## orthorhombic CuSO4 (space group No. 62)
RPBE results
remark: it relaxed far from the starting structure
high-frequency relative permittivity: 6.53

## cubic Er3Al5O12 (space group No. 230)
vdW-DF-cx results
cell parameter a: 11.956 angstrom
experimental value: a = 11.962 Å (garnet)

## pyrite-type NiSe2 (space group Pa-3)
MS2 results
longitudinal acoustic velocity (vL): 4.82 km s⁻¹
transverse elastic wave velocity: 2.95 km s⁻¹
TD: 370 K
experimental value: Debye temperature 297 K (calorimetric)

## vacancy-ordered double perovskite Cs2TeI6
PBE+D3 results
cell parameter a: 11.691 angstrom
experimental value: a = 11.7 Å (K2PtCl6 type, X-ray powder diffraction)

## orthorhombic Sr2SnS3F2 (space group No. 62)
SCAN results
E_f: -2.41 eV per atom

## cubic Mo3Sb7 (space group No. 229)
revPBE+D3 results
spin contribution to the Mo magnetic moment: 0.00 μB

## monoclinic BaNd2Ti3O10 (space group No. 11)
PBE results
E_f: -3.22 eV per atom

## Tl4CdI6 (space group P4/mnc), on the r2SCAN+rVV10 structure
evGW0 results
calculated E_gap: 3.43 eV
experimental value: band gap 2.8 eV

## zincblende CuBr
HSE06 results
calculated direct band gap: 2.16 eV
experimental value: band gap 2.94 eV (298 K)

## TlBiTe2 (space group R-3m)
revPBE results
V/N: 37.8 Å³ per atom

## triclinic Na2Be4(B2O5)(BO3)2 (space group No. 1)
LAK results
V/N: 9.6 Å³ per atom

## monoclinic FePS3 (space group No. 12)
HSE06 results
cell parameter a: 5.964 angstrom
lattice parameter b: 10.357 angstrom
c-axis length: 7.539 angstrom
angle between the a and c axes: 105.52 degrees
experimental value: a = 5.947, b = 10.3, c = 6.722 Å (monoclinic C2/m layered, diffraction, on the paper's own axes)